Calculations on Sc6P2TeSe3 [C2/m] with r²SCAN yield a volume of 21 Å³ per atom.
Calculations on NaTeI4 [I-4m2] with r2SCAN+rVV10 yield a volume of 39 Å³ per atom.
Calculations on C18H28CoN14O2S2 [P-1] with r2SCAN+rVV10 yield a volume of 10 Å³ per atom.
With r2SCAN+U, we obtain for Mg14FeAlO16 [Pmmm] a volume of 9 Å³ per atom.
With r²SCAN, we obtain for Hf3Ni4Bi2Sb2 [I-42m] a volume of 20 Å³ per atom.
Calculations on Ag2TiTe3 [C2/m] with r2SCAN+rVV10 yield a volume of 26 Å³ per atom.
Calculations on Ca2MnIr3Ga4 [P-4m2] with r²SCAN yield a volume of 18 Å³ per atom.
With r2SCAN+rVV10, we obtain for RnF4 [P2_1/c] a volume of 16 Å³ per atom.
With r2SCAN+rVV10, we obtain for PbSiH2F8 [C2/m] a volume of 12 Å³ per atom.
With r²SCAN, we obtain for MnPd4Al [Cmmm] a volume of 15 Å³ per atom.
Calculations on MgTaRu2 [Fm-3m] with r²SCAN yield a volume of 15 Å³ per atom.
With r²SCAN, we obtain for LaMn10Si2 [C2] a volume of 15 Å³ per atom.
With r2SCAN+U, we obtain for Cs3UCl8 [P6_3mc] a volume of 35 Å³ per atom.
Calculations on Ca2ScPd2 [P4/mbm] with r²SCAN yield a volume of 23 Å³ per atom.
Calculations on Ba2SrZn6 [P6/mmm] with r²SCAN yield a volume of 27 Å³ per atom.
Calculations on C13H32Br2N2O2 [P1] with r2SCAN+rVV10 yield a volume of 9 Å³ per atom.
Calculations on BaSr2(PO4)2 [R-3m] with r²SCAN yield a volume of 13 Å³ per atom.
Calculations on Y3ZnGa3 [C2/m] with r²SCAN yield a volume of 22 Å³ per atom.
With r2SCAN+rVV10, we obtain for SrScBi2 [R-3m] a volume of 32 Å³ per atom.
With r2SCAN+U, we obtain for CeCrZrO6 [P4_2nm] a volume of 13 Å³ per atom.
With r²SCAN, we obtain for Cs2Th(PO4)2 [I4_1/amd] a volume of 18 Å³ per atom.
Calculations on Ni2CuAl [P4/mmm] with r²SCAN yield a volume of 11 Å³ per atom.
With r2SCAN+rVV10, we obtain for C6H11BrN2O [P-1] a volume of 9 Å³ per atom. Measurements on it find a volume of 9.96 Å³/atom (133 K, diffraction).
Calculations on LiCrV(PO4)2F2 [P1] with r2SCAN+U yield a volume of 11 Å³ per atom.